Computed values

zirconium nitride iodide, nanosheet, on the lattice of UNI / HSE06 hybrid DFT / calculated band gap: 2.63 eV
Nb₇Ti (I4/mmm, #139) / HSEsol / lowest optical phonon at the zone centre (negative if imaginary): 107.8 cm⁻¹
K₂Cu (P6/mmm, #191) / PET-OMAD-S (machine-learned potential) / bulk modulus: 12 GPa
Mn13Fe3 (Amm2) / GGA-PBEsol (remark: doubtful) / lattice constant a: 7.006 Å / lattice constant b: 6.870 Å / lattice constant c: 7.008 Å / density: 8.682 g/cm³ / mean distance to the nearest neighbour: 2.435 Å / shortest distance from Mn to its first shell of neighbours: 2.432 Å
lead(II) metasilicate (Pmmn, #59) / rev-vdW-DF2 / formation energy: -1.95 eV/atom [experiment: PbSiO3 (phase not stated): formation enthalpy = -1145 kJ/mol (298 K)]
Hf₂N₂Se (Immm, #71) / GGA-PBEsol / mean electronic relative permittivity: 8.551 / long-wavelength refractive index (mean over directions): 2.924
V₆WFe (Amm2, #38), +1% biaxial strain in the (001) plane / r2SCAN meta-GGA / calculated band gap: 0.00 eV
CaIn₂Te₄ (I422, #97) / HSE06 hybrid DFT / volume: 34.3 Å³/atom
Ta₂MnPd₉ (P4/mmm, #123) / PET-OMat-S (machine-learned potential) / lowest optical phonon at the zone centre (negative if imaginary): 65.60 cm⁻¹
FeZn₂Al₆ (P6̄2m, #189), +1% biaxial strain in the (0001) plane, other dimensions held / PET-OMat-S (machine-learned potential) / energy relative to the unstrained cell: 1.964 meV/atom / mean in-plane stress, positive in tension: 2.026 GPa
Ni₂GeSi (P2₁/m, #11), -1% biaxial strain in the (001) plane / r2SCAN meta-GGA / volume: 12.5 Å³/atom
WPd2Au (R-3m) / OFR2 / volume: 15.5 Å³/atom
Na5H4F (R-3m), -1% biaxial strain in the (0001) plane / PET-MAD-S 1.6 (machine-learned potential) / volume: 13.0 Å³/atom
MgCr2O4 (Fd-3m) / GGA-PBEsol (remark: not the ground state) / bulk modulus: 187 GPa [experiment: bulk modulus = 198.2 GPa (powder, synchrotron XRD in diamond-anvil cell to 10 GPa)]
YAgAl (P6₃/mmc, #194) / PET-OMat-S (machine-learned potential) / formation energy: -0.41 eV/atom
calcium nickel nitride (P4/mmm, #123), -1.6% uniaxial strain along [001] / r2SCAN meta-GGA / lattice constant a: 3.575 Å / lattice constant c: 3.456 Å / density: 4.239 g/cm³ / mean distance to the nearest neighbour: 1.995 Å / shortest distance from Ca to its first shell of neighbours: 2.528 Å / longest distance from Ca to its first shell of neighbours: 2.528 Å